Simulation summary

ZnPtAs in F-43m, on the lattice of MgPtAs by HSE03+SOC → DOS within ~0.2 eV of EF 0.343 states/eV per atom, average band velocity magnitude at EF 8.265 10⁵ m/s
ordered Ga0.75Al0.25P0.25As0.75 in R3m, on the lattice of In3AlPAs3 by DFT-HSE06 → theoretical Eg 0.54 eV
Sc6NiRu2Ir3 in C2/m by HISS → mean atomic volume 16.2 Å3/atom
Ca2Mn4PbGe3 in Amm2, on the lattice of Ba2Mn4PbGe3 by SOGGA → DOS within ~0.2 eV of EF 0.595 states/eV per atom, spin polarization near EF -18.27 %, largest atomic spin magnetic moment 2.488 μ_B
BaSrHf2O6 in R3, +1.5% shear strain between [0001] and [11-20] by MN15-L → theoretical minimum direct band gap 4.748 eV
BCl3 in P6_3/m, at 2 GPa by rVV10 → frequency of the lowest Γ-point optical mode (negative values denote imaginary frequencies) 62.04 cm^-1
Be3SnS2Te2 in P3m1, at 6 GPa by PET-OMat-S (machine-learned potential) → frequency of the lowest Γ-point optical mode (negative values denote imaginary frequencies) 27.43 cm^-1
K2H2Se in C2/c by PBEsol+SOC (remark: doubtful) → mh* (harmonic average over directions) 3.660 m_0
MgNbCuNi in F-43m by DFT-HSE06 → DOS within ~0.2 eV of EF 0.288 states/eV per atom, average band velocity magnitude at EF 3.751 10⁵ m/s
Ti2RuNiAl2 in P-6m2 by DFT-PBEsol → heat of formation -0.51 eV per atom
SrPd2Pt2Ag in Imm2 by DFT-HSE06 → DOS within ~0.4 eV of EF 0.420 states/eV per atom, highest Γ-point phonon frequency of the simulation cell 241.8 cm^-1, mixing enthalpy with respect to F-43m SrPd4Ag and F-43m SrPt4Ag 1.652 meV per atom
MgHfPt4Zn2 in P4/mmm by DFT-PBEsol → DOS within ~0.2 eV of EF 0.304 states/eV per atom, elastic stiffness coefficient c11 293.2 GPa, elastic stiffness coefficient c12 97.66 GPa, elastic stiffness coefficient c13 131.0 GPa, elastic stiffness coefficient c33 324.4 GPa, elastic stiffness coefficient c44 72.06 GPa
CuAlBr4 in I-4 by PET-MAD-S 1.6 (machine-learned potential) (remark: without LO-TO splitting) → top zone-centre optical mode 381 cm^-1
MgI2 in P6_3mc by r²SCAN+D4 → mean atomic volume 34.8 Å3/atom [experiment: MgI2 (P-3m1): volume = 34.18 Å³/atom (150 K, diffraction)]
scheelite-type ScVO4 by DFT (LDA) → heat of formation -3.23 eV per atom
HfZrTiSe6 in P312 by DFT-HSE06 → theoretical Eg 0.70 eV
Ag2HgGeS4 in I-42m by sX-LDA → theoretical Eg 1.07 eV
Mg3AuAl3Si2 in P-62m by DFT-HSE06 → DOS within ~0.2 eV of EF 0.204 states/eV per atom
MgPtNiZn in I-4m2 by DFT-r2SCAN → mean atomic volume 13.7 Å3/atom
BeHg3S2Te2 in R3m, on the lattice of BeCd3S2Te2 by HSEsol → theoretical Eg 0.00 eV
Lu2BiAsO8 in C2, -1.2% biaxial strain in the (001) plane by PET-OMat-S (machine-learned potential) → strain energy 2.705 meV per atom, average of the two in-plane principal stresses (tension taken as positive) -3.006 GPa
arsenopyrite-type FeAsTe, -3% uniaxial strain along [010] by DFT (LDA) → mean atomic volume 16.9 Å3/atom
ordered Sn0.4Ge0.6Se0.2Te0.8 in Imm2 by DFT-PBEsol → frequency of the lowest Γ-point optical mode (negative values denote imaginary frequencies) -41.60 cm^-1
MgAg2GeSe4 in I-42m by DFT-HSE06 → heat of formation -0.56 eV per atom
WHfMo2S8 in P-6m2, on the lattice of WTiMo2S8 by rVV10 → frequency of the lowest Γ-point optical mode (negative values denote imaginary frequencies) 15.83 cm^-1
PbAsO2I in Cmcm by DFT-r2SCAN (remark: doubtful: two programs disagree under PBEsol) → static k value 40.3
Pt7Pd in Fm-3m by DFT-r2SCAN → crystallographic density Dx 20.08 g/cm3, avg. NN distance rNN 2.782 angstrom, length of lattice vector a 7.867 angstrom, ⟨d⟩ from the Pd site to its 12 NNs 2.782 angstrom
ordered Mg0.5Cd0.5Cu2O3 in Pmm2 by SevenNet-l3i5 (machine-learned potential) → mean atomic volume 11.4 Å3/atom
AgGeP2 in I-42d by MACE-MPA-0 (machine-learned potential) → frequency of the lowest Γ-point optical mode (negative values denote imaginary frequencies) 65.24 cm^-1
BaCaIrGa in R3m by PET-OMAD-S (machine-learned potential) → VRH shear modulus G 15.95 GPa, Young's modulus (Voigt–Reuss–Hill average) 42.73 GPa, elastic stiffness coefficient c11 66.18 GPa, elastic stiffness coefficient c12 41.12 GPa, elastic stiffness coefficient c13 23.09 GPa, elastic stiffness coefficient c33 92.28 GPa
ordered Zn0.4Cd0.6Te in I-4m2 by vdW-DF2 → mean atomic volume 37.4 Å3/atom
PtIr2Cu3 in P-6m2, +1.5% biaxial strain in the (0001) plane by MACE-MPA-0 (machine-learned potential) → strain energy 8.439 meV per atom, average of the two in-plane principal stresses (tension taken as positive) 6.401 GPa